Within PBEsol, Mg2Zn3S2Te3 (R3m) (remark: doubtful) is found to have a mean electronic dielectric constant ε_∞ of 6.957, a mean phonon thermal conductivity κ_ph at a temperature of 300 K of 4.318 W m-1 K-1, a κ_ph(300 K) perpendicular to the c axis of 5.149 W m-1 K-1, a lattice contribution to the c-axis thermal conductivity at 300 K of 2.656 W m-1 K-1, an average lattice thermal conductivity of the isotopically pure crystal at 300 K of 4.422 W m-1 K-1 and a zero-frequency electronic refractive index (directional average) of 2.638.
AlGa₄Sb₄As (Imm2, No. 44) was studied in PBEsol+SOC, where its formation energy per atom equals -0.14 eV/atom.
Within r2SCAN+rVV10, FeLa₂KO₆ (R3̄, No. 148) is found to have a hole effective mass m_h* harmonically averaged over directions of 1.781 m_e and a largest local magnetic moment (spin contribution) of 2.509 μB.
Within LDA, SrHOI (P6₃mc, No. 186) is found to have a formation energy per atom of -2.16 eV/atom.
Within r2SCAN+D3(BJ)-ATM, ZnSe (uniaxial strain ∥ [001]: +3%) is found to have a lowest zone-centre optic mode frequency (negative when imaginary) of 204.4 cm-1, a mean electronic dielectric constant ε_∞ of 6.417 and a zero-frequency electronic refractive index (directional average) of 2.533. Experimentally, unstrained ZnSe (F-43m) has an electronic permittivity of 6.2. Experimentally, unstrained ZnSe (cubic, F-43m) has a refractive index of 2.6 (single crystal, at 633 nm).
Within PBEsol, MgZn4S5 (R3m) is found to have a Debye temperature (elastic) of 346.3 K.
Within PBEsol, GaCuSiSe₄ (I4̄, No. 82) is found to have an average volume per atom of 22.6 Å³/atom.
Within r2SCAN, AlCuC₄N₄ (P4̄3m, No. 215) is found to have a static dielectric constant of 3.4.
Within optPBE-vdW, Cd₂Be₂SeTe₃ (Fmm2, No. 42) (remark: without LO-TO splitting) is found to have an ω_max(Γ) of 439 cm-1.
AuLaO₂ (R3̄m, No. 166) (under an applied pressure of 4 GPa) was studied in r2SCAN, where its calculated bandgap equals 2.85 eV.
Within OFR2, InZn₂Hf₃ (P4/mmm, No. 123) is found to have a density of states within about 0.2 eV of the Fermi energy of 0.746 states/eV per atom.
Within PBEsol, AgV₅ (Cmmm, No. 65) is found to have an average volume per atom of 13.6 Å³/atom.